Relaxed structures from a DFT study of Ru on Ce's site in CeO2 (Fm-3m)

They can include metastable forms and reference structures, such as a clean host or a free molecule. Learned potentials proposed many of the starting structures, and made any amorphous part.

A periodic cell (Ce19O40Ru, charge +2, atomic moments summing to 1.8 μB), relaxed in r2SCAN with forces of up to 0.23 eV/Å left:
60
Lattice="-2.7188 5.4377 8.1565 8.1565 5.4377 2.7188 -8.1565 5.4377 -2.7188" pbc="T T T"
O -7.205 6.429 -1.78
O -4.254 6.791 -1.352
O -4.065 4.07 -1.337
Ce -2.788 8.103 -0.057
Ce -5.474 5.375 -0.02
Ce -2.723 2.747 0.077
O -6.811 6.827 1.204
O -1.146 9.848 1.153
O 1.339 3.907 1.331
O -1.355 6.974 1.296
O -3.99 9.484 1.334
O -4.091 4.072 1.353
O -1.366 4.245 1.385
O 1.419 6.665 1.358
O -4.103 6.769 1.396
O 1.414 9.349 1.38
Ce -0.082 2.772 2.74
Ce 2.742 5.385 2.701
Ce -2.736 5.483 2.733
Ce 0.053 8.144 2.69
Ce -5.446 8.167 2.703
Ce -2.768 10.97 2.729
O -1.364 6.796 3.957
O 3.982 6.772 4.05
O -1.38 9.521 3.959
O 1.393 4.116 4.072
O 1.331 6.824 4.062
O -6.899 9.484 4.073
O 1.352 9.542 4.075
O -4.129 9.557 4.053
O -4.061 12.266 4.069
O -1.356 4.079 4.17
O -4.084 6.827 4.199
O -1.371 12.232 4.166
O 6.553 7.072 4.318
O -9.728 9.852 4.282
Ce 0.03 5.526 5.399
Ce -2.653 8.223 5.377
Ce 2.708 8.161 5.431
Ce -5.475 10.832 5.429
Ce 0.004 10.921 5.403
Ce -2.769 13.584 5.439
O -1.139 7.078 6.514
O -1.377 9.687 6.742
O 1.37 12.212 6.738
O 1.434 6.769 6.802
O -4.072 9.366 6.798
O 1.348 9.508 6.783
O 4.062 9.54 6.803
O -4.161 12.146 6.764
O -1.386 12.414 6.835
O -3.729 6.485 7.143
Ce -0.023 8.177 8.057
Ce 2.715 10.824 8.134
Ce -2.731 10.891 8.142
Ru -2.78 16.128 8.094
Ce 0.046 13.551 8.199
O 4.08 9.43 9.542
O 1.358 9.501 9.468
O 1.504 12.233 9.482

A periodic cell (Ce19O40Ru), relaxed in r2SCAN with forces of up to 0.23 eV/Å left:
60
Lattice="-2.7188 5.4377 8.1565 8.1565 5.4377 2.7188 -8.1565 5.4377 -2.7188" pbc="T T T"
O -7.045 6.618 -1.542
O -4.167 6.802 -1.364
Ce -5.473 5.421 -0.062
Ce -2.701 2.7 0.03
Ce -2.691 8.195 -0.016
O 1.346 9.509 1.24
O -1.198 9.781 1.188
O 1.384 4.002 1.331
O -1.332 4.206 1.345
O -6.774 6.805 1.275
O -1.348 6.921 1.336
O -4.074 4.063 1.353
O -4.069 6.781 1.375
O 1.388 6.759 1.355
O -4.012 9.488 1.354
Ce -0.025 2.696 2.692
Ce 2.72 5.418 2.712
Ce -2.729 5.45 2.705
Ce -5.433 8.148 2.705
Ce 0.011 8.203 2.659
Ce -2.698 10.9 2.697
O 3.998 6.763 4.045
O -1.37 9.482 4.015
O 1.358 9.527 4.023
O -1.359 4.049 4.092
O 1.389 4.09 4.065
O -1.375 6.785 4.056
O 1.321 6.816 4.057
O -6.838 9.489 4.058
O -4.103 9.503 4.08
O -4.07 12.237 4.057
O -1.333 12.197 4.149
O -4.082 6.793 4.156
O -9.613 9.603 4.155
O 6.587 7.03 4.285
Ru -10.77 10.752 5.313
Ce -0.009 5.447 5.414
Ce 2.708 8.151 5.417
Ce -5.442 10.846 5.415
Ce 0.014 10.866 5.428
Ce -2.736 13.583 5.439
Ce -2.712 8.109 5.464
O -1.375 6.697 6.791
O 1.36 6.775 6.78
O -4.083 9.445 6.783
O -6.803 9.516 6.785
O -1.365 9.488 6.764
O 1.346 9.486 6.779
O 4.07 9.515 6.799
O -4.119 12.2 6.782
O -1.366 12.25 6.813
O 1.365 12.21 6.754
O -3.919 6.616 7.034
Ce -0.042 8.097 8.118
Ce -2.716 10.876 8.138
Ce 2.749 10.846 8.188
Ce 0.011 13.583 8.153
O 1.398 9.503 9.5
O 4.172 9.507 9.526
O 1.424 12.233 9.486

A periodic cell (Ce19O40Ru), relaxed in r2SCAN with forces of up to 0.12 eV/Å left:
60
Lattice="-2.7188 5.4377 8.1565 8.1565 5.4377 2.7188 -8.1565 5.4377 -2.7188" pbc="T T T"
O -4.1 4.06 -1.353
O -6.7 6.878 -1.295
Ce -2.67 2.679 0.003
Ce -5.428 5.455 -0.031
Ce -2.684 8.163 0.015
O 1.262 9.668 1.234
O 1.388 4.137 1.339
O 1.381 6.863 1.348
O -1.286 9.55 1.264
O -1.333 4.033 1.364
O -4.044 4.071 1.388
O -6.783 6.78 1.384
O -4.057 6.799 1.365
O -1.339 6.785 1.381
O -4.033 9.515 1.364
Ce 0.052 2.689 2.69
Ce -2.707 5.421 2.724
Ce 2.742 5.445 2.726
Ce -5.422 8.155 2.725
Ce 0.025 8.19 2.684
Ce -2.663 10.862 2.694
O 6.969 6.665 3.951
O -1.338 9.508 4.038
O 1.388 9.503 4.021
O -1.349 12.239 4.027
O -1.34 4.075 4.094
O 1.396 4.066 4.065
O -4.065 6.785 4.098
O -1.336 6.802 4.13
O 1.403 6.792 4.064
O 4.157 6.797 4.084
O -6.823 9.523 4.071
O -4.073 9.499 4.089
O -9.597 9.555 4.118
O -4.084 12.223 4.08
Ce 2.735 8.151 5.435
Ce -5.422 10.869 5.426
Ce 0.027 10.867 5.433
Ce -2.692 13.6 5.442
Ce -0.02 5.434 5.453
Ce -2.71 8.112 5.467
O -4.013 6.699 6.849
O 1.321 6.803 6.782
O -4.075 9.491 6.803
O -1.349 9.468 6.777
O 1.373 9.523 6.769
O 4.087 9.5 6.845
O -6.745 12.217 6.783
O -1.338 12.225 6.774
O 1.37 12.247 6.806
O -4.051 12.256 6.802
O -1.472 6.665 6.94
Ce -0.002 8.126 8.171
Ce -2.699 10.875 8.152
Ce 2.73 10.886 8.172
Ce -0.018 13.635 8.151
O 1.414 9.495 9.512
O 1.39 12.232 9.524
O 4.2 9.622 9.626
Ru 5.387 10.805 10.8

A periodic cell (Ce19O40Ru), relaxed in r2SCAN with forces of up to 0.27 eV/Å left:
60
Lattice="-2.7188 5.4377 8.1565 8.1565 5.4377 2.7188 -8.1565 5.4377 -2.7188" pbc="T T T"
Ru -8.051 5.546 -2.608
O -6.889 6.703 -1.454
O -4.108 6.817 -1.355
Ce -2.678 2.665 0.006
Ce -5.424 5.421 -0.006
Ce 0.005 5.434 0.004
Ce -2.706 8.173 -0.029
O -1.195 9.683 1.133
O -4.068 4.056 1.328
O -6.784 6.819 1.32
O 1.345 9.617 1.341
O -1.365 4.105 1.385
O 1.335 4.06 1.353
O 4.001 4.106 1.381
O -4.073 6.778 1.392
O 1.379 6.82 1.358
O -1.345 6.864 1.385
O -4.009 9.499 1.38
Ce -0.004 2.726 2.733
Ce -2.724 5.446 2.724
Ce 2.725 5.441 2.729
Ce -5.431 8.158 2.723
Ce 0.025 8.211 2.68
Ce -2.675 10.878 2.69
O -1.367 9.502 4.001
O -1.34 4.075 4.139
O 1.392 4.1 4.087
O -4.084 6.816 4.146
O -1.354 6.803 4.119
O 1.366 6.815 4.068
O 4.124 6.78 4.081
O 6.908 6.788 4.063
O -6.873 9.513 4.075
O -4.107 9.522 4.095
O 1.365 9.531 4.078
O -4.086 12.242 4.085
O -1.362 12.231 4.068
O -9.744 9.678 4.235
Ce 2.731 8.156 5.428
Ce -5.439 10.86 5.434
Ce 0.008 10.903 5.427
Ce -0.046 5.455 5.479
Ce -2.716 8.113 5.472
Ce -2.757 13.613 5.461
O 4.097 9.541 6.725
O 1.348 6.794 6.789
O -4.069 9.395 6.811
O -6.79 9.521 6.785
O -1.353 9.544 6.762
O 1.362 9.51 6.797
O -4.075 12.109 6.824
O 1.345 12.242 6.769
O -1.358 12.292 6.794
O -1.389 6.796 6.896
O -3.928 6.544 6.96
Ce -0.011 8.156 8.143
Ce 2.728 10.842 8.182
Ce -0.04 13.64 8.162
O 3.878 9.296 9.326
O 1.407 12.259 9.503

A periodic cell (Ce19O40Ru), relaxed in r2SCAN with forces of up to 0.13 eV/Å left:
60
Lattice="-2.7188 5.4377 8.1565 8.1565 5.4377 2.7188 -8.1565 5.4377 -2.7188" pbc="T T T"
O -6.942 6.56 -1.509
O -4.129 6.831 -1.348
Ru 0.003 0.16 0.002
Ce -2.701 2.709 0.018
Ce -5.418 5.396 0.001
Ce 0.001 5.428 0.001
Ce -2.711 8.166 -0.03
O -1.111 9.74 1.115
O 1.323 3.96 1.348
O -4.082 4.055 1.326
O 1.369 6.685 1.34
O -6.787 6.835 1.292
O 3.996 4.116 1.389
O -1.373 4.152 1.403
O -4.079 6.777 1.403
O -1.358 6.901 1.371
O -3.979 9.496 1.375
O 1.56 9.321 1.546
Ce -0.02 2.723 2.732
Ce 2.722 5.426 2.732
Ce -2.723 5.47 2.729
Ce -5.437 8.165 2.72
Ce 0.044 8.176 2.696
Ce -2.679 10.9 2.686
O -1.377 9.507 3.98
O 1.402 4.105 4.079
O -4.086 6.835 4.147
O -1.356 6.791 4.097
O 1.365 6.827 4.072
O 4.096 6.777 4.084
O 6.829 6.87 4.059
O -6.895 9.497 4.063
O -4.119 9.542 4.079
O -1.36 12.229 4.062
O -4.082 12.264 4.086
O -1.339 4.069 4.177
O 1.345 9.558 4.153
O -9.764 9.741 4.322
Ce -2.698 8.159 5.426
Ce 2.72 8.16 5.438
Ce -5.439 10.863 5.425
Ce 0.006 10.908 5.429
Ce -0.038 5.463 5.472
Ce -2.76 13.614 5.462
O 4.095 9.558 6.723
O 1.344 6.778 6.793
O -1.389 6.87 6.819
O -4.04 9.396 6.81
O 1.365 9.492 6.832
O -6.713 9.553 6.769
O -1.344 9.589 6.755
O -4.085 12.12 6.818
O 1.362 12.215 6.756
O -1.359 12.339 6.787
O -3.931 6.556 6.95
Ce -0.016 8.148 8.14
Ce 2.701 10.834 8.156
Ce -0.006 13.604 8.188
O 3.877 9.317 9.327
O 1.412 12.269 9.505

A periodic cell (Ce19O40Ru, charge +2, atomic moments summing to 1.8 μB), relaxed in r2SCAN with forces of up to 0.26 eV/Å left:
60
Lattice="-2.7188 5.4377 8.1565 8.1565 5.4377 2.7188 -8.1565 5.4377 -2.7188" pbc="T T T"
O -7.185 6.447 -1.753
O -4.083 4.061 -1.321
O -4.241 6.784 -1.339
Ce -5.461 5.375 -0.004
Ce 0 5.447 0
Ce -2.773 8.104 -0.043
Ce -2.712 2.74 0.092
O -6.799 6.82 1.218
O -1.16 9.848 1.175
O 1.356 3.911 1.348
O -1.343 6.968 1.306
O 1.352 9.383 1.326
O -4.08 4.066 1.373
O -1.35 4.246 1.397
O 1.435 6.677 1.378
O -4.094 6.764 1.406
O -3.985 9.476 1.353
Ce 2.751 5.381 2.721
Ce -2.729 5.475 2.745
Ce 0.048 8.136 2.704
Ce -5.437 8.159 2.719
Ce -0.077 2.769 2.757
Ce -2.757 10.963 2.751
O -1.359 6.785 3.97
O -1.368 9.51 3.98
O 1.398 4.108 4.088
O 1.339 6.822 4.076
O 3.99 6.763 4.063
O -6.888 9.476 4.085
O -4.115 9.546 4.069
O 1.367 9.531 4.064
O -4.055 12.26 4.081
O -1.349 4.072 4.177
O -4.075 6.82 4.22
O -1.357 12.223 4.188
O 6.554 7.079 4.348
O -9.71 9.847 4.268
Ce 0.041 5.525 5.406
Ce -2.639 8.209 5.4
Ce 2.72 8.152 5.438
Ce -5.467 10.818 5.437
Ce 0.012 10.912 5.412
Ce -2.762 13.575 5.454
O -1.116 7.078 6.527
O 1.449 6.763 6.814
O -4.07 9.352 6.809
O 1.363 9.503 6.786
O 4.071 9.532 6.817
O -1.366 9.683 6.762
O -4.154 12.122 6.779
O 1.378 12.202 6.752
O -1.375 12.406 6.852
O -3.696 6.453 7.186
Ce -0.007 8.175 8.067
Ce 2.741 10.815 8.161
Ce 0.056 13.542 8.204
Ru -2.725 16.099 8.15
O 1.371 9.498 9.479
O 1.522 12.222 9.497
O 4.1 9.395 9.563

A periodic cell (Ce19O40Ru, charge +2, atomic moments summing to 1.8 μB), relaxed in r2SCAN with forces of up to 0.20 eV/Å left:
60
Lattice="-2.7188 5.4377 8.1565 8.1565 5.4377 2.7188 -8.1565 5.4377 -2.7188" pbc="T T T"
O -7.202 6.401 -1.772
O -4.03 4.071 -1.327
O -4.241 6.787 -1.337
Ce -5.461 5.361 0
Ce -2.778 8.101 -0.042
Ce -2.716 2.75 0.089
O -6.804 6.822 1.215
O -1.107 9.849 1.153
O 1.348 3.883 1.344
O -1.344 6.973 1.307
O -4.081 4.066 1.369
O -1.357 4.245 1.402
O 1.423 6.634 1.373
O -4.092 6.764 1.406
O -3.972 9.477 1.351
O 1.489 9.302 1.457
Ce 2.754 5.374 2.721
Ce 0.072 8.135 2.708
Ce -5.439 8.156 2.715
Ce -2.752 10.963 2.744
Ce -0.077 2.764 2.759
Ce -2.727 5.486 2.751
O -1.347 6.789 3.974
O -1.37 9.515 3.963
O 1.402 4.107 4.088
O 1.344 6.816 4.078
O 3.995 6.764 4.068
O -6.896 9.475 4.087
O 1.359 9.538 4.113
O -4.122 9.552 4.065
O -4.053 12.262 4.083
O -1.35 4.074 4.189
O -4.074 6.829 4.208
O -1.367 12.23 4.179
O 6.565 7.067 4.325
O -9.723 9.836 4.324
Ce 0.037 5.515 5.414
Ce -2.637 8.22 5.381
Ce 2.716 8.157 5.446
Ce -5.468 10.827 5.439
Ce 0.01 10.917 5.41
Ce -2.759 13.583 5.453
O -1.146 7.054 6.534
O 1.438 6.762 6.81
O -4.053 9.368 6.807
O 1.355 9.502 6.806
O 4.071 9.534 6.81
O -1.361 9.675 6.753
O -4.152 12.148 6.776
O 1.377 12.201 6.752
O -1.378 12.408 6.848
O -3.744 6.51 7.135
Ce -0.015 8.158 8.07
Ce 2.723 10.823 8.14
Ru -2.799 16.147 8.071
Ce -2.72 10.883 8.154
Ce 0.058 13.539 8.228
O 4.08 9.446 9.541
O 1.362 9.495 9.481
O 1.508 12.223 9.502

A periodic cell (Ce19O40Ru, charge +4), relaxed in r2SCAN with forces of up to 0.23 eV/Å left:
60
Lattice="-2.7188 5.4377 8.1565 8.1565 5.4377 2.7188 -8.1565 5.4377 -2.7188" pbc="T T T"
O -7.054 6.506 -1.656
O -4.018 4.063 -1.312
O -4.237 6.78 -1.344
Ce -2.806 8.049 -0.08
Ce 0 5.426 0.005
Ce -2.729 2.764 0.105
Ce -5.425 5.335 0.068
O -0.754 10.114 0.765
O -6.831 6.812 1.226
O 1.31 3.884 1.338
O -1.34 7.028 1.343
O -3.908 9.491 1.339
O -4.082 4.064 1.385
O -1.377 4.247 1.432
O 1.431 6.621 1.375
O -4.104 6.752 1.416
O 1.54 9.278 1.538
Ce 2.768 5.378 2.725
Ce -5.439 8.141 2.725
Ce 0.1 8.094 2.739
Ce -2.783 10.979 2.742
Ce -0.101 2.79 2.801
Ce -2.717 5.5 2.78
O -1.388 9.534 3.867
O 1.412 4.093 4.103
O -1.314 6.817 4.092
O 1.366 6.778 4.083
O 4.018 6.784 4.085
O -6.926 9.468 4.097
O -4.139 9.555 4.066
O -4.116 12.245 4.096
O -1.345 4.088 4.236
O -4.066 6.842 4.195
O 1.344 9.519 4.16
O -1.417 12.244 4.165
O 6.649 7.003 4.262
O -9.777 9.828 4.368
Ce -2.687 8.275 5.323
Ce 0.073 5.469 5.404
Ce -5.503 10.812 5.449
Ce -0.011 10.927 5.397
Ce 2.707 8.154 5.456
Ce -2.828 13.541 5.456
O -1.347 9.602 6.703
O 1.371 12.187 6.748
O 1.33 6.78 6.797
O -1.378 6.857 6.767
O -4.042 9.33 6.808
O 1.351 9.495 6.823
O 4.083 9.543 6.766
O -4.152 12.061 6.803
O -1.389 12.402 6.855
O -3.801 6.505 7.056
Ru -2.488 5.686 7.916
Ce 0.01 8.215 8.114
Ce 2.695 10.785 8.114
Ce 0.072 13.489 8.261
O 3.88 9.286 9.389
O 1.275 9.498 9.485
O 1.525 12.21 9.516

A periodic cell (Ce19O40Ru, charge +4), relaxed in r2SCAN with forces of up to 0.15 eV/Å left:
60
Lattice="-2.7188 5.4377 8.1565 8.1565 5.4377 2.7188 -8.1565 5.4377 -2.7188" pbc="T T T"
O -7.273 6.385 -1.842
O -4.074 4.044 -1.295
O -4.288 6.766 -1.344
Ce -2.81 8.054 -0.06
Ce -5.435 5.356 0.04
Ce 0.001 5.44 0.001
Ce -2.717 2.772 0.118
O -1.105 9.872 1.121
O -6.815 6.819 1.191
O 1.338 3.875 1.334
O -1.336 6.989 1.305
O 1.353 9.392 1.311
O -3.944 9.484 1.342
O -4.07 4.084 1.392
O -1.356 4.259 1.436
O 1.458 6.656 1.384
O -4.101 6.763 1.414
Ce 2.782 5.368 2.716
Ce 0.083 8.103 2.709
Ce -5.434 8.159 2.721
Ce -0.093 2.819 2.804
Ce -2.72 5.499 2.779
Ce -2.779 10.981 2.763
O -1.362 9.534 3.917
O -1.323 6.808 3.988
O 1.419 4.116 4.098
O 1.369 6.811 4.077
O 4.017 6.779 4.072
O -6.932 9.489 4.102
O 1.373 9.523 4.065
O -4.135 9.555 4.065
O -4.075 12.251 4.086
O -1.351 4.095 4.242
O -4.059 6.825 4.238
O -1.391 12.246 4.176
O 6.628 7.052 4.301
O -9.774 9.872 4.317
Ce 0.069 5.546 5.398
Ce 2.725 8.166 5.441
Ce -2.62 8.253 5.36
Ce -5.496 10.806 5.446
Ce 0.007 10.937 5.383
Ce -2.79 13.54 5.449
O -1.176 7.056 6.579
O -1.357 9.697 6.724
O 1.388 12.205 6.746
O 1.434 6.782 6.808
O -4.047 9.317 6.827
O 1.359 9.527 6.77
O 4.071 9.527 6.825
O -4.18 12.101 6.779
O -1.383 12.428 6.856
O -3.668 6.408 7.205
Ce 0.007 8.215 8.042
Ce 2.721 10.804 8.122
Ru -2.758 16.088 8.119
Ce 0.086 13.497 8.23
O 1.369 9.481 9.457
O 1.559 12.205 9.505
O 4.101 9.395 9.583

A periodic cell (Ce19O40Ru, charge +3, atomic moments summing to 0.9 μB), relaxed in r2SCAN with forces of up to 0.20 eV/Å left:
60
Lattice="-2.7188 5.4377 8.1565 8.1565 5.4377 2.7188 -8.1565 5.4377 -2.7188" pbc="T T T"
O -7.077 6.462 -1.589
O -4.227 6.788 -1.353
O -3.982 4.072 -1.326
Ce -2.794 8.069 -0.085
Ce 0.005 5.432 0.003
Ce -2.714 2.761 0.092
Ce -5.41 5.335 0.053
O -0.871 10.005 0.853
O -6.818 6.825 1.232
O 1.304 3.887 1.334
O 3.976 4.07 1.336
O -1.338 7.026 1.342
O -3.918 9.488 1.343
O -4.074 4.059 1.366
O -1.371 4.263 1.427
O 1.424 6.632 1.369
O -4.097 6.757 1.409
O 1.591 9.277 1.545
Ce 2.756 5.382 2.728
Ce 0.103 8.123 2.716
Ce -5.434 8.15 2.722
Ce -2.749 10.977 2.718
Ce -0.092 2.804 2.802
Ce -2.714 5.509 2.77
O -1.374 9.539 3.873
O 1.41 4.106 4.107
O -1.314 6.828 4.089
O 1.359 6.8 4.077
O 4.028 6.776 4.078
O -6.926 9.481 4.094
O -4.126 9.554 4.062
O -4.099 12.245 4.084
O -1.35 4.099 4.236
O -4.061 6.838 4.198
O 1.35 9.537 4.155
O -1.404 12.251 4.154
O 6.664 7.036 4.252
O -9.839 9.833 4.364
Ce 0.041 5.492 5.429
Ce -2.67 8.244 5.351
Ce 2.712 8.153 5.445
Ce -5.481 10.813 5.439
Ce -0.006 10.935 5.399
Ce -2.822 13.551 5.454
O 4.088 9.549 6.735
O -1.342 9.61 6.703
O 1.378 12.194 6.747
O 1.35 6.78 6.793
O -1.372 6.87 6.805
O -4.022 9.319 6.812
O 1.352 9.494 6.817
O -4.139 12.053 6.802
O -1.378 12.399 6.846
O -3.817 6.442 7.049
Ru -2.564 5.637 8.025
Ce -0.002 8.201 8.101
Ce 2.694 10.778 8.118
Ce 0.075 13.509 8.249
O 3.831 9.245 9.321
O 1.508 12.222 9.512

A periodic cell (Ce38O78Ru, charge -2, atomic moments summing to 1.9 μB), relaxed in r2SCAN:
117
Lattice="-8.1565 5.4377 8.1565 -8.1565 -8.1565 5.4377 8.1565 5.4377 8.1565" pbc="T T T"
O -1.338 -1.359 1.36
Ce -2.743 0.001 2.764
O -4.072 -4.079 4.071
O -4.089 -1.365 4.099
O -1.369 -1.364 4.078
O 1.349 1.349 4.13
O -4.084 1.36 4.093
O -1.364 1.361 4.079
Ce -5.455 -5.476 5.44
Ce -2.718 -2.732 5.437
Ce -0.003 -0.001 5.443
Ce -2.714 2.727 5.444
Ce 2.72 2.708 5.44
Ce -5.44 0.004 5.456
O -6.673 3.965 6.679
O -4.077 -4.082 6.8
O -6.811 -4.04 6.793
O -6.797 -1.36 6.799
O -4.076 -1.36 6.799
O -1.365 -1.36 6.799
O -6.812 1.32 6.804
O -4.077 1.361 6.799
O -1.359 1.36 6.801
O 1.357 1.357 6.824
O -4.022 4.089 6.806
O -1.326 4.072 6.8
O 1.374 4.077 6.801
O 4.076 4.062 6.789
O -6.673 -6.685 6.919
Ce -8.107 -5.449 8.149
Ce -5.439 -2.725 8.142
Ce -8.161 -0.004 8.158
Ce -2.718 0.011 8.161
Ce 0.012 2.716 8.165
Ce -5.455 2.756 8.157
Ce -2.696 5.437 8.159
Ce 2.747 5.437 8.158
Ru 7.215 5.437 8.158
O -9.506 -4.073 9.524
O -6.785 -4.093 9.516
O -4.083 -4.079 9.505
O -9.517 -1.363 9.521
O -6.799 -1.385 9.516
O -4.088 -1.356 9.502
O -1.37 -1.357 9.519
O -6.809 1.309 9.509
O -9.522 1.362 9.52
O -4.072 1.359 9.525
O -1.35 1.365 9.512
O 1.371 1.356 9.532
O -4.021 4.085 9.507
O -1.324 4.077 9.523
O 1.375 4.08 9.518
O 4.077 4.068 9.533
O -6.672 3.959 9.629
Ce -2.741 -2.723 10.834
Ce -5.456 5.436 10.838
Ce -8.144 -2.726 10.876
Ce -10.871 -0.004 10.886
Ce -5.435 -0.002 10.867
Ce 0.049 -0.01 10.889
Ce -8.108 2.728 10.865
Ce -2.716 2.722 10.868
Ce 2.721 2.719 10.888
Ce 0.013 5.444 10.879
O -12.177 -1.368 12.247
O -9.481 -1.36 12.231
O -6.781 -1.363 12.237
O -4.078 -1.352 12.221
O -1.337 -1.361 12.238
O -9.506 1.352 12.244
O -6.785 1.361 12.222
O -4.083 1.37 12.236
O -1.365 1.356 12.234
O 1.348 1.409 12.245
O -4.077 4.077 12.233
O -1.36 4.08 12.233
O 1.357 4.101 12.237
O -4.072 6.805 12.237
O -1.35 6.789 12.229
O 1.372 6.811 12.24
O -6.813 4.083 12.276
Ce -8.144 0 13.589
Ce -2.741 0.04 13.594
Ce -5.439 2.734 13.59
Ce -0.004 2.721 13.597
Ce -2.718 5.439 13.584
Ce 0.049 8.168 13.604
O -12.178 -1.372 14.947
O -6.799 1.361 14.931
O -9.482 -1.355 14.956
O -6.781 -1.36 14.953
O -1.337 -1.362 14.954
O -4.081 -1.345 14.966
O -9.515 1.356 14.953
O -4.088 1.374 14.96
O -1.37 1.356 14.96
O -6.797 4.077 14.955
O -4.077 4.078 14.955
O -1.363 4.078 14.954
O -4.088 6.78 14.95
O -1.37 6.8 14.951
O -1.337 9.517 14.956
Ce -10.871 -0.01 16.311
Ce -5.437 0.009 16.314
Ce -8.16 2.718 16.312
Ce -2.718 2.716 16.326
Ce -5.439 5.421 16.32
Ce -2.741 8.114 16.316
O -6.807 1.368 17.623
O -6.813 4.072 17.635
O -4.071 1.349 17.674
O -9.521 1.356 17.676
O -4.077 4.078 17.676
O -4.084 6.785 17.675
Ce -5.456 2.719 19.071
O -6.67 4.197 20.279

A periodic cell (Ce38O78Ru), relaxed in r2SCAN:
117
Lattice="-8.1565 5.4377 8.1565 -8.1565 -8.1565 5.4377 8.1565 5.4377 8.1565" pbc="T T T"
O -1.269 -1.277 1.271
Ce -2.686 -0.011 2.686
O -1.36 -1.368 4.048
O -1.36 1.356 4.042
O 1.361 1.355 4.042
O -4.083 -4.091 4.079
O -4.076 -1.372 4.075
O -4.073 1.352 4.073
Ce -5.472 -5.479 5.44
Ce -2.727 -2.734 5.435
Ce -5.431 -0.006 5.43
Ce -0.001 -0.009 5.431
Ce -2.727 2.711 5.432
Ce 2.727 2.712 5.432
O -6.889 -6.893 6.708
O -6.797 -4.116 6.8
O -4.081 -4.089 6.803
O -6.802 -1.368 6.797
O -4.079 -1.367 6.797
O -1.356 -1.366 6.797
O -1.358 1.349 6.78
O 1.357 1.349 6.781
O -6.796 1.383 6.794
O -4.082 1.356 6.792
O -4.112 4.072 6.794
O -1.37 4.072 6.8
O 1.37 4.071 6.8
O 4.113 4.072 6.796
O -6.888 4.16 6.886
Ce -8.156 -5.478 8.126
Ce -5.429 -2.726 8.165
Ce -8.157 0 8.155
Ce -2.727 0 8.159
Ce -5.47 2.746 8.154
Ce 0 2.703 8.159
Ru -8.157 5.432 8.157
Ce -2.729 5.43 8.157
Ce 2.729 5.43 8.157
O -6.888 4.161 9.426
O -9.518 -4.083 9.515
O -6.795 -4.082 9.515
O -4.075 -4.086 9.519
O -9.513 -1.352 9.515
O -6.799 -1.351 9.513
O -4.076 -1.362 9.521
O -1.359 -1.365 9.546
O -9.516 1.389 9.518
O -6.797 1.39 9.518
O -4.082 1.357 9.516
O -1.364 1.351 9.513
O 1.364 1.351 9.512
O -4.113 4.07 9.515
O -1.369 4.073 9.514
O 1.369 4.073 9.515
O 4.113 4.069 9.516
Ce -8.156 2.742 10.847
Ce -5.47 5.427 10.841
Ce -8.156 -2.728 10.87
Ce -2.685 -2.724 10.908
Ce -10.883 0.001 10.875
Ce -5.431 0 10.876
Ce 0.001 -0.039 10.905
Ce -2.728 2.704 10.874
Ce 2.728 2.704 10.874
Ce 0 5.434 10.882
O -12.271 -1.365 12.236
O -9.527 -1.371 12.235
O -6.787 -1.371 12.236
O -4.043 -1.365 12.236
O -4.073 1.346 12.235
O -1.36 1.315 12.233
O 1.359 1.316 12.234
O -9.52 1.353 12.24
O -6.793 1.352 12.239
O -6.796 4.071 12.206
O -4.081 4.066 12.231
O -1.357 4.053 12.237
O 1.357 4.053 12.236
O -4.083 6.79 12.23
O -1.363 6.785 12.235
O 1.363 6.786 12.235
O -1.269 -1.457 12.325
Ce -8.156 -0.003 13.59
Ce -2.685 -0.041 13.597
Ce -5.43 2.703 13.591
Ce 0 2.706 13.595
Ce -2.725 5.431 13.586
Ce 0 8.179 13.624
O -1.267 -1.456 14.864
O -6.786 -1.369 14.95
O -4.075 6.794 14.947
O -12.269 -1.367 14.954
O -9.526 -1.368 14.951
O -4.043 -1.367 14.956
O -4.075 1.349 14.959
O -1.358 1.321 14.958
O -9.513 1.354 14.969
O -6.8 1.354 14.969
O -6.802 4.071 14.953
O -4.079 4.071 14.953
O -1.355 4.069 14.953
O -1.361 6.821 14.952
O -1.268 9.598 15.043
Ce -10.882 -0.009 16.32
Ce -5.431 -0.008 16.32
Ce -8.157 2.713 16.32
Ce -2.728 2.711 16.321
Ce -5.429 5.439 16.316
Ce -2.686 8.183 16.312
O -9.518 1.35 17.709
O -6.797 1.349 17.707
O -4.083 1.352 17.678
O -6.797 4.074 17.703
O -4.08 4.076 17.675
O -4.074 6.795 17.673
Ce -5.472 2.713 19.064
O -6.888 3.98 20.48
